- Ga2Al3As5 (space group I-4m2), +1.6% biaxial strain in the (001) plane, other dimensions held: PBE (remark: doubtful) average ε∞ 12.14, mean long-wavelength refractive index 3.484
- rock-salt zirconium nitride (space group Fm-3m): LDA (remark: without LO-TO splitting) maximum zone-center phonon frequency (no LO-TO splitting) 514 1/cm
- GeSi2N4 (space group Pm): GFN1-xTB (tight binding) calculated smallest direct gap 4.173 eV
- Ga2TeSe (space group P3m1), +1.2% (0001) biaxial strain: PBE+D3(BJ) (remark: doubtful: the gap is so narrow that the bands may be crossed or inverted) calculated smallest direct gap 0.159 eV; vs experiment: GaTe0.5Se0.5 (alloy, monoclinic, C2/m): band gap = 1.8 eV (nanostructure, photoluminescence)
- ZrTaC2 (space group R-3m): WC total DOS at the Fermi energy 0.290 states/eV per atom, mean Fermi velocity ⟨vF⟩ 7.728 10⁵ m/s
- TiNbGe2 (space group Cmmm), at 5 GPa: PBE volume 16 Å3/atom
- NbW3S7Se (space group Pm), -1% biaxial strain in the (001) plane: PBE+D3(BJ) volume 18 Å3/atom
- Er3FeSi3 (space group C2/m): PBE volume 19 Å3/atom
- AuAg3In (space group R3m), -1.5% biaxial strain in the (0001) plane: PBEsol average in-plane normal stress (+ tensile, − compressive) -1.876 GPa
- Ta5WN3 (space group Cm), -2% biaxial strain in the (100) plane: SCAN density of states within about 0.2 eV of the Fermi energy 0.406 states/eV per atom
- zinc-blende GaP (space group F-43m): MACE-MPA-0+D3(BJ) (machine-learned potential) (remark: without LO-TO splitting) maximum zone-center phonon frequency (no LO-TO splitting) 342 1/cm; vs experiment: highest zone-centre phonon = 367 cm⁻¹ (zinc blende, Raman spectroscopy)
- FeBr2 (iron(II) bromide), 2D sheet, in-plane strain: +4%, biaxial: MACE-MPA-0 (machine-learned potential) strain energy 15.94 meV per atom, average in-plane stress σ2D (+ tensile, − compressive) 1.427 N/m
- ZnSiPBi (space group R3m), at 2 GPa: AM05 calculated Eg 0.0 eV
- alpha-silicon nitride, +3% biaxial strain in (0001), no Poisson relaxation: GFN1-xTB (tight binding) electron effective mass m* 0.82 mₑ; vs experiment: Si3N4 (amorphous): electron mass = 0.5 m_e (film, approximate value)
- Pb2SSe (space group P4/nmm): HSE06 calculated smallest direct gap 0.780 eV; vs experiment: PbS0.5Se0.5 (alloy, Fm-3m): band gap = 0.33 eV (300 K)
- SrCaNi4As4 (space group C2/m): SevenNet-0 (machine-learned potential) lowest q = 0 optical phonon frequency ν_opt (minus sign if imaginary) 16.50 1/cm
- LaF3 (lanthanum fluoride) (space group Pnma), ε_[100] = -1%, uniaxial: PBE strain energy 0.417 meV per atom, stress along the uniaxial loading direction (positive for tension) -0.921 GPa
- MnP-type platinum silicide: PET-OMAD-S (machine-learned potential) (remark: without LO-TO splitting) maximum zone-center phonon frequency (no LO-TO splitting) 415 1/cm
- rock-salt silver chloride (space group Fm-3m): r²SCAN crystal density 5.594 g/cc, mean nearest-neighbor separation 2.771 angstrom, lattice parameter a 5.541 angstrom, average of the 6 shortest interatomic distances from the Ag site 2.771 angstrom; vs experiment: density = 5.56 g/cm³ (cerargyrite, given as specific gravity), a = 5.547 Å (sodium chloride structure)
- Sn3MgO4, 2D sheet: PBEsol mean nearest-neighbor separation 2.090 angstrom, vertical distance between the top and bottom atoms 2.368 angstrom, longest Sn–X distance (X = first-shell neighbor) 2.244 angstrom
- La2ScGaO6 (space group P21/c): PBEsol formation energy -3.2 eV atom⁻¹
- Fe5Co3Pt2 (space group P4/mmm): r²SCAN density of states within about 0.2 eV of the Fermi energy 0.483 states/eV per atom, spin polarisation near the Fermi level -47.19 %, largest on-site spin moment 3.248 Bohr magnetons
- GeSi8C3 (space group Cm), +1% uniaxial strain along [001]: PBE volume 16 Å3/atom
- CaVAsBr (space group Pmm2): PBEsol crystal density 4.245 g/cc, mean nearest-neighbor separation 2.585 angstrom, lattice parameter a 4.562 angstrom, lattice parameter b 5.082 angstrom, unit cell dimension c 4.149 angstrom, average of the 6 shortest interatomic distances from the V site 2.965 angstrom
- C40 tantalum digermanide, +2.25% (0001) biaxial strain: PW91 volume 17 Å3/atom; vs experiment: unstrained TaGe2 (P6222): volume = 15.79 Å³/atom (diffraction)
- half-Heusler LuPtBi (space group F-43m): PBEsol density of states within about 0.2 eV of the Fermi energy 0.068 states/eV per atom
- Mg2SSe (space group P-4m2), ε_[110] = -0.5%, uniaxial: PBE0@PBE calculated Eg 4.5 eV
- Nb2O5 (niobium(V) oxide) (space group Pmmn), -3% (010) biaxial strain: HSE06@PBE calculated Eg 3.9 eV; vs experiment: unstrained Nb2O5 (orthorhombic T-phase, Pbam): band gap = 3.42 eV (powder, UV-vis spectroscopy)
- Pt2Ge (space group P63/mmc), on the lattice of Ni2Ge: r²SCAN density of states within about 0.2 eV of the Fermi energy 0.356 states/eV per atom
- HgZnS2 (space group Cm), -0.75% (010) biaxial strain: r²SCAN strain energy 0.872 meV per atom, average in-plane normal stress (+ tensile, − compressive) -0.767 GPa
- Na2Cu4S3 (space group C2/m), +2.4% (010) biaxial strain: r²SCAN longest Cu–X distance (X = first-shell neighbor) 2.781 angstrom, lattice strain perpendicular to the (010) planes -1.377 %
- MnZnOS (space group P3m1), -2.25% strain along [0001], no Poisson relaxation: PBE+U magnetization M 1.2 μ_B/atom